Computed values

Q: What does HSE06+SOC give for NpBr3 (P63/m)?
A: The maximum site-projected spin moment is 3.634 μ_B and the maximum absolute site-resolved orbital moment m_orb is 5.539 μ_B.

Task: estimate the WC result for CsRbNiCl5 (Imm2).
Answer: maximum site-projected spin moment 0.681 μ_B

Task: estimate the PBEsol+U result for SrBiFeNbO6 (R3) (-2.25% biaxial strain in the (0001) plane, other dimensions held).
Answer: maximum site-projected spin moment 3.780 μ_B

Task: estimate the HSEsol result for β-O (R-3m).
Answer: maximum site-projected spin moment 0.830 μ_B

Q: What does HSE06 hybrid DFT give for rosiaite-type NiSb2O6 (P-31m) (at 4.5 GPa)?
A: The maximum site-projected spin moment is 1.772 μ_B.
In experiments on NiSb2O6 (P42/mnm) at ambient pressure, the ordered moment is 1.6 μB (for Ni, 1.5 K, neutron powder diffraction).

Task: estimate the r2SCAN50 result for BaSrLa2CoTe2O12 (R3).
Answer: maximum site-projected spin moment 2.817 μ_B

Task: estimate the BEEF-vdW result for KNaPuCl6 (Cm).
Answer: maximum site-projected spin moment 4.329 μ_B

Task: estimate the DFT-LDA result for monoclinic F4V (P21/c) (↑↓↑↓ spin stacking of (001) planes).
Answer: maximum site-projected spin moment 0.859 μ_B

Q: What does vdW-DF give for monoclinic CrI6Mn2 (C2/m)?
A: The maximum site-projected spin moment is 4.488 μ_B.

Q: What does HISS give for monoclinic C10H24N2NiO6 (C2) (pressurized to 4 GPa)?
A: The maximum site-projected spin moment is 1.754 μ_B.

Q: What does HSE12s give for rhombohedral F6NiSb (R-3)?
A: The maximum site-projected spin moment is 1.788 μ_B.

Task: estimate the HSE06 hybrid DFT result for orthorhombic GaInMo2O8 (Imm2) ([001]–[010] shear strain: +4.5%).
Answer: maximum site-projected spin moment 1.059 μ_B

Q: What does HISS give for trigonal F6IrNaRb (P312)?
A: The maximum site-projected spin moment is 0.659 μ_B.

Task: estimate the DFT-LDA result for Ba2MnIn2O6 (R-3m).
Answer: maximum site-projected spin moment 2.718 μ_B

Task: estimate the PBEsol+SOC result for tetragonal GeMn2Se4 (I-42m).
Answer: maximum site-projected spin moment 3.875 μ_B and maximum absolute site-resolved orbital moment m_orb 0.016 μ_B

Task: estimate the r2SCAN meta-GGA result for triclinic CuO7S2 (P-1) (pressurized to 3 GPa).
Answer: maximum site-projected spin moment 0.749 μ_B

Q: What does r2SCAN+rVV10 give for OsCl4 (Cmmm)?
A: The maximum site-projected spin moment is 1.417 μ_B.

Q: What does DFT (PBEsol) give for rhombohedral CrF6K (R-3) (120° magnetic spiral)?
A: The maximum site-projected spin moment is 0.806 μ_B and the energy relative to the ferromagnetically initialized state is 21.80 meV per Cr atom.

Q: What does PBE+U give for Li6FeO4 (P1)?
A: The maximum site-projected spin moment is 3.650 μ_B.

Task: estimate the DFT (PBEsol) result for monoclinic Ag3F7V (Cm) (at the lattice parameters of Ag3MnF7).
Answer: maximum site-projected spin moment 0.834 μ_B

Task: estimate the HSE06 hybrid DFT result for Chevrel-phase Mo6NpSe8 (R-3) (+1% biaxial strain parallel to (0001)).
Answer: maximum site-projected spin moment 3.319 μ_B

Task: estimate the r2SCAN meta-GGA result for rhombohedral Ca2MgO6Rh (R-3).
Answer: maximum site-projected spin moment 1.476 μ_B

Q: What does LDA+U give for monoclinic FeGeNa2S4 (C2) (120° magnetic spiral)?
A: The maximum site-projected spin moment is 3.304 μ_B and the total energy with respect to the ferromagnetically initialised state is -2.174 meV per Fe atom.

Task: estimate the SCAN result for orthorhombic GeO8V3 (Immm).
Answer: maximum site-projected spin moment 1.057 μ_B

Q: What does HSE06 hybrid DFT give for CrWN2 (Cm) (-1.5% biaxial strain in the (001) plane)?
A: The maximum site-projected spin moment is 3.115 μ_B.

Q: What does HSE06 hybrid DFT give for tetragonal Ag2MnS4Si (I-42m) (parallel (FM) spin order)?
A: The maximum site-projected spin moment is 4.256 μ_B.

Q: What does r2SCAN meta-GGA give for monoclinic Cl5MnMo (C2/c)?
A: The maximum site-projected spin moment is 4.415 μ_B.

Task: estimate the WC result for tetragonal InMnRh2 (P4/mmm) (120° magnetic spiral).
Answer: maximum site-projected spin moment 3.759 μ_B and relative total energy (ferromagnetic start = 0) 34.28 meV per Mn atom

Task: estimate the r2SCAN+rVV10 result for triclinic As2Fe3O8 (P-1) (-1% biaxial strain parallel to (001)).
Answer: maximum site-projected spin moment 3.487 μ_B

Task: estimate the HSE12s result for rutile O2V ([110]–[001] shear strain: +1.12%) (remark: doubtful: the cells may be in different spin or electronic states, so their differences needn't come from the stated change).
Answer: maximum site-projected spin moment 0.911 μ_B

Task: estimate the HSE06 hybrid DFT result for trigonal MnO6SeSr (P312) (at the lattice parameters of SrMnSO6).
Answer: maximum site-projected spin moment 2.641 μ_B

Task: estimate the DFT (PBEsol) result for tetragonal Hf3O8V (P-4m2).
Answer: maximum site-projected spin moment 1.044 μ_B